Simulation summary

| crystal | symmetry | system | method | result | experiment |
|---|---|---|---|---|---|
| PtNiCuAl3 | P3m1 | +1.2% uniaxial strain along [1-100] | PBEsol | density of electronic states g(E) within roughly 0.2 eV on either side of the Fermi level 0.250 states/eV per atom; free-carrier plasma energy averaged over all directions 6.008 eV; orientationally averaged ρλ figure of merit 12.01 10⁻¹⁶ Ω m²; axial stress under uniaxial loading (tensile positive) 1.298 GPa | - |
| tetragonal Ag4CuAl5 | P4/mmm | cell parameters taken from Ru4CuAl5 | HSE06 | density of electronic states g(E) within roughly 0.2 eV on either side of the Fermi level 0.235 states/eV per atom | - |
| trigonal HfZrS3Te | P3m1 | biaxially strained by -0.75% in the (0001) plane | r2SCAN+D3(BJ) | density of electronic states g(E) within roughly 0.2 eV on either side of the Fermi level 0.198 states/eV per atom; E(ε) − E(0) 1.278 meV per atom; mean in-plane stress (negative in compression) -1.038 GPa | - |
| tetragonal Mg4LaGa3 | P4/mmm | - | mBEEF | density of electronic states g(E) within roughly 0.2 eV on either side of the Fermi level 0.353 states/eV per atom | - |
| cubic V3Mo5 | Im-3m | - | vdW-DF3-opt1 | density of electronic states g(E) within roughly 0.2 eV on either side of the Fermi level 0.548 states/eV per atom | - |
| YPt2Ag3 | Imm2 | - | MS1 | density of electronic states g(E) within roughly 0.2 eV on either side of the Fermi level 0.281 states/eV per atom | - |
| orthorhombic W2AgRh | Pmm2 | - | r2SCAN | density of electronic states g(E) within roughly 0.2 eV on either side of the Fermi level 0.645 states/eV per atom; average Fermi velocity 4.247 10⁵ m/s; free-carrier plasma energy averaged over all directions 4.950 eV; orientationally averaged ρλ figure of merit 9.936 10⁻¹⁶ Ω m² | - |
| rock-salt HfC | Fm-3m | +1% biaxial strain in the (111) plane | PBEsol | density of electronic states g(E) within roughly 0.2 eV on either side of the Fermi level 0.145 states/eV per atom; E(ε) − E(0) 4.031 meV per atom; mean in-plane stress (negative in compression) 5.256 GPa | - |
| orthorhombic Ta2VSi2Ge | Cmmm | - | AM05 | density of electronic states g(E) within roughly 0.2 eV on either side of the Fermi level 0.534 states/eV per atom | - |
| tetragonal Ti3WZn2 | P4/mmm | cell parameters taken from Ti3WAl2 | HSE06 | density of electronic states g(E) within roughly 0.2 eV on either side of the Fermi level 0.586 states/eV per atom | - |
| orthorhombic ordered Hf0.5Zr0.5B2 | Pmmm | - | r2SCAN | density of electronic states g(E) within roughly 0.2 eV on either side of the Fermi level 0.089 states/eV per atom; arithmetic mean of the Voigt and Reuss shear moduli 247.8 GPa; Hill Young's modulus EH 560.0 GPa; Voigt-Reuss-Hill Poisson ratio ν_VRH 0.130; aggregate compressional wave velocity VP 8.232 km/s; polycrystalline shear wave velocity 5.368 km/s | Hf0.5Zr0.5B2 (alloy, P6/mmm): Young's modulus 528.2 GPa (98% dense, micro-indentation) |
| monoclinic TaMo5 | P2/m | - | r2SCAN | density of electronic states g(E) within roughly 0.2 eV on either side of the Fermi level 0.474 states/eV per atom | - |